compound, space group, experiment, functional, remark, C33 [GPa], C44 [GPa], C66 [GPa]
zinc-blende CdSe, F-43m, -, HSEsol, -, 68.3, 24.6, 24.6
alpha-NiS, P63/mmc, -, r²SCAN, -, 180, 43.5, 57.0
beta1-Ni3Si, -, -, GGA-PBEsol, -, 349, 148, 148
AlN (aluminum nitride), -, "C33 395 GPa (wurtzite), C44 124 GPa (wurtzite), C66 135 GPa (wurtzite, 300 K, from (C11-C12)/2)", AM05, -, 352, 112, 122
bcc Cr, -, "C44 100.8 GPa (single crystal, 300 K)", vdW-DF3-opt2, -, 481, 98.9, 98.9
eulytite (Bi4Si3O12), -, -, SCAN, -, 148, 54.7, 54.7
rock-salt MgS, -, -, B3LYP, -, 131, 59.2, 59.2
zinc-blende ZnS, -, "C44 44.83 GPa (cubic, single crystal, 300 K, ultrasonic)", rVV10, -, 96.3, 44.9, 44.9
NaMgF3, Pnma, -, optB86b-vdW, -, 118, 39.5, 45.1
α-Mn3O4, -, -, HSE, -, 161, 56.4, 27.2
Ca4Al6WO16 (calcium aluminum tungsten oxide), I-43m, -, DFT-LDA, -, 114, 53.4, 53.4
wurtzite BeO, -, "C33 494 GPa (bromellite), C44 148 GPa (bromellite), C66 167 GPa (hexagonal)", LAK, -, 496, 151, 175
cementite (Fe3C), Pnma, -, rVV10, -, 268, 13.4, 124
rock-salt YS, Fm-3m, C44 30 GPa, BLYP, -, 196, 21.5, 21.5
ZrSi2, Cmcm, -, SCAN, -, 297, 109, 113
defect stannite In2HgTe4, -, "C33 44.7 GPa (defect stannite, single crystal, 77 K, ultrasonic), C44 21.4 GPa (defect stannite, single crystal, ultrasonic pulse superposition), C66 24.1 GPa (defect stannite, single crystal, ultrasonic pulse superposition)", r²SCAN+D3, -, 39.8, 19.2, 26.1
Ti2AlN (titanium aluminum nitride), P63/mmc, -, PBE0, -, 324, 138, 144
L12 Ni3Fe, -, C44 123 GPa (rectangular parallelepiped resonance), OFR2, -, 320, 144, 144
ErPdBi, F-43m, -, revPBE+D3, -, 146, 45.6, 45.6
C15 ZrCr2, Fd-3m, -, BLYP, -, 219, 45.4, 45.4
delafossite CoPdO2, R-3m, -, revPBE+D3, -, 540, 55.8, 99.0
xenotime TmPO4, -, "C44 67 GPa (zircon, earlier measurement), C66 16 GPa (zircon, earlier measurement)", optB88-vdW, -, 379, 82.6, 21.0
monoclinic CrPbO4, -, -, HSE06+D3, D3 may have made this false, 72.3, 26.6, 17.7
spinel Ge3N4, -, -, OFR2, -, 380, 224, 224
CeB6 (cerium boride), Pm-3m, C44 81 GPa (CsCl-type), revPBE, -, 466, 70.8, 70.8
AlSb (aluminum antimonide), -, "C44 40.76 GPa (single crystal, 298 K)", MS2, -, 85.4, 40.6, 40.6
orthorhombic GaLaO3, -, -, r²SCANh, -, 346, 109, 98.5
bütschliite K2CaC2O6, -, -, vdW-DF3-opt2, -, 54.6, 12.6, 43.6
half-Heusler PdErSb, -, -, PBE0, -, 158, 56.6, 56.6
dhcp La, P63/mmc, -, revTPSS, -, 56.6, 14.9, 16.1
L12 Al3Sc, Pm-3m, -, revTPSS, -, 192, 79.1, 79.1
half-Heusler FeNbSb, -, -, BEEF-vdW, -, 303, 64.6, 64.6